DFT results

According to SevenNet-0 (machine-learned potential), C substituting for O (3-fold site) in CaPt2AuO6 [C2/m] (1 in 18) has a ΔE_sub of 3.71 eV. At the LDA level, a neutral Ti-on-Al antisite defect in TiAlN [I-4m2] (30 atoms per supercell) (remark: doubtful: the average over energy may be far from the value at the Fermi level itself, and can even change the other way) shows an average DOS within approximately ±0.4 eV of the Fermi level of 0.546 states/eV per atom. At the HSE06 level, Bi incorporated on the Te sublattice (6-fold site) in CsYZnTe3 [Cmcm] (substituted fraction x = 1/18) shows a ΔE_sub of 2.67 eV. At the PET-OMAD-S+D3(BJ) (machine-learned potential) level, ordered InSbS1.5Te1.5 [R3m] shows an elastic stiffness coefficient c44 of 22.80 GPa and a VRH Poisson's ratio of 0.311. According to SG4, a (100)-oriented Au2Zn2In surface [P4/mbm] (film 11.7 angstroms in thickness) (remark: doubtful: it includes the strain energy of another functional's geometry) has a specific surface energy of 0.89 J/m2. According to HSE06, Sb incorporated on the S sublattice (site 1 of 3) in monoclinic digallium trisulfide [Cc] (substituted fraction x = 1/24) has a length of lattice vector a of 11.31 angstrom, a unit-cell parameter b of 6.594 angstrom, a c of 7.157 angstrom, an average nearest-neighbor distance at the 3-coordinate dopant site of 2.603 angstrom and a lattice volume change on a per-atom basis of 2.127 %. According to HISS+SOC, a (11-20)-oriented HgAlSCl surface [P3m1] (film 5.4 angstroms in thickness) has a calculated energy gap of 3.41 eV. At the MACE-MPA-0 (machine-learned potential) level, YFeGe2 [R-3m] (remark: not the ground state) shows a formation enthalpy of -0.48 eV atom⁻¹. According to PBEsol, neutral Li in an interstitial position in Ba2UNiO6 [Fm-3m] (40 atoms per supercell) has a largest host-atom relaxation distance of 0.340 angstrom. According to LDA, a (010)-oriented Nb2VSe4 surface [C2/m] (film 5.2 angstroms in thickness) (remark: not the ground state; doubtful) has an E_vac − E_F of 4.92 eV. According to r2SCAN, Sc4FeCoSi2Ge2 [Cm] has an average volume per atom of 16.4 Å³/atom. At the mBEEF level, a neutral Sn-on-Au antisite in CuAuSn [F-43m] (24-atom cell) shows an average DOS within approximately ±0.4 eV of the Fermi level of 0.355 states/eV per atom. At the r2SCAN+D3(BJ)-ATM level, Cl incorporated on the Te sublattice (site 2 of 2) in ordered GaTe0.25Se0.625S0.125 [P1] (substituted fraction x = 1/4) shows a calculated gap between the highest occupied and lowest unoccupied levels of 0.000 eV. In the lab, SnSSe (alloy, P-3m1) shows a band gap of 1.59 eV (nanostructure, diffuse reflectance). According to HSE06, a neutral Sn-on-Se antisite in SnSSe [C2] (36-atom cell) has a calculated widest band gap in the vicinity of the Fermi level of 1.750 eV and a calculated gap between the highest occupied and lowest unoccupied levels of 1.750 eV. According to r2SCAN+SOC, neutral H in an interstitial position in La2Cr2C3 [C2/m] (28 atoms per supercell) has an average DOS within approximately ±0.4 eV of the Fermi level of 0.637 states/eV per atom. At the r2SCAN level, Fe6Co3Ni3Pt2 [Amm2] shows a formation enthalpy of -0.12 eV atom⁻¹. At the Stillinger-Weber (force field) level, HgZn2SSe2 [P1] shows a polycrystalline shear modulus in the Voigt-Reuss-Hill approximation of 27.14 GPa, an isotropic Young's modulus in the Voigt–Reuss–Hill (VRH) scheme of 72.04 GPa, a VRH Poisson's ratio of 0.327, an aggregate compressional wave velocity V_P of 4.145 km/s, a transverse acoustic velocity v_T in polycrystalline form of 2.101 km/s and a Debye temperature Θ_D from the average sound velocity of 244.9 K. At the optB86b-vdW level, Rb incorporated on the Ba sublattice in BaLa2O4 [Fd-3m] (substituted fraction x = 1/4) (remark: doubtful: it includes the strain energy of another functional's geometry) shows a ΔE_sub of 4.40 eV. According to r2SCAN+SOC, the (010) surface of MgY3Ir3Zn2 [Amm2] (18.3 Å film) has an E_vac − E_F of 2.90 eV. According to PBEsol, a thin film exposing the (100) face of TaRuRhGe (thickness ≈ 8 Å) has a length of lattice vector a of 3.987 angstrom, a unit-cell parameter b of 7.299 angstrom, a mean nearest-neighbour (NN) spacing of 2.641 angstrom and a vertical distance between the top and bottom atoms of 6.160 angstrom. At the r2SCAN level, AuCu4Mg3Zn [Fmm2] shows an average volume per atom of 14.7 Å³/atom. According to HSE06, In incorporated on the Ge sublattice (next to 1 Ga and 2 Ge) in Ca3Ga2Ge4 [C2/m] (substituted fraction x = 1/12) has an average DOS within approximately ±0.4 eV of the Fermi level of 0.165 states/eV per atom. At the PBEsol level, a (010)-oriented Fr2N2Br surface [C2/m] (film 9.9 angstroms in thickness) shows an E_vac − E_F of 1.66 eV. At the PET-OMAD-S (machine-learned potential) level, ordered Ga0.5Al0.5As0.5Sb0.5 [Pmm2] shows a formation enthalpy of -0.24 eV atom⁻¹.